Computed values

Formula & Space group & Case & experimental value & Method & Result \\
\hline
actinium palladium antimonide AcPdSb & F-43m & - & - & r2SCAN+rVV10 & atomic volume 28.4 A^3/atom \\
yttrium bismuth telluride YBiTe3 & P3m1 & gap: HSE06, wavelength: 589, thickness: 500 & - & r2SCAN with independent particles and HSE06's gap & electronic contribution to the relative permittivity at the independent-particle level 13.37 \\
TmTe3 & Cmcm & - & - & optB86b-vdW & E_form -0.89 eV/atom \\
Li4NbS2Cl3 & R3m & - & - & DD-r2SCANH with spin-orbit coupling & calculated band gap 1.92 eV \\
orthorhombic perovskite TbFeO3 & - & - & density = 7.66 g/cm³ (orthorhombic perovskite) & r2SCAN+U & ρ 7.69 g/cm^3; decomposition energy ΔEd (compound minus competing phases) -21 meV/atom \\
sellaite (MgF2) & - & - & band gap = 12.4 eV (reflectance) & HSE & calculated Eg^dir 9.47 eV \\
Zn3H2Cl4 & Fdd2 & - & - & r²SCAN & atomic volume 24.5 A^3/atom \\
lanthanum europium platinum boride LaEu2Pt7B2 & R-3m & - & - & r²SCAN & E_form -0.95 eV/atom \\
manganese rhodium arsenide Mn3Rh4As & R-3m & double counting: fixed, kelvin: 600 & - & PBEsol+DMFT at 600 K with a fixed double counting, paramagnetic & DMFT bandgap Eg in the PM phase 0.0 eV; maximum persistent local moment μ_loc (one Cartesian component, paramagnetic DMFT) 4.0 Bohr magnetons; largest unscreened (instantaneous) local moment along one axis within DMFT 4.08 Bohr magnetons \\
CaGa2O4 & P21/c & - & - & r²SCAN & clamped-ion permittivity ε∞ computed with the r2SCAN functional 3.25 \\
MnH2BO3(OH) & P21 & - & - & GGA-PBE & atomic volume 10.4 A^3/atom \\
gadolinium tantalum vanadium oxide GdTaVO6 & P21 & - & - & r²SCAN & magnetic moment 0.00 μB/atom \\
cesium calcium nickel fluoride Cs4CaNi3F12 & R-3m & - & - & r2SCAN+U & calculated band gap 5.21 eV \\
Sr2Be(CN)2 & I4/mmm & - & - & r²SCAN & atomic volume 16.4 A^3/atom \\
Sc2AlO3N & R3m & - & - & HSE & calculated Eg^dir 4.43 eV \\
lead beryllium manganese oxide PbBeMnO4 & Pnma & - & - & r2SCAN+U & incompressibility 114 GPa \\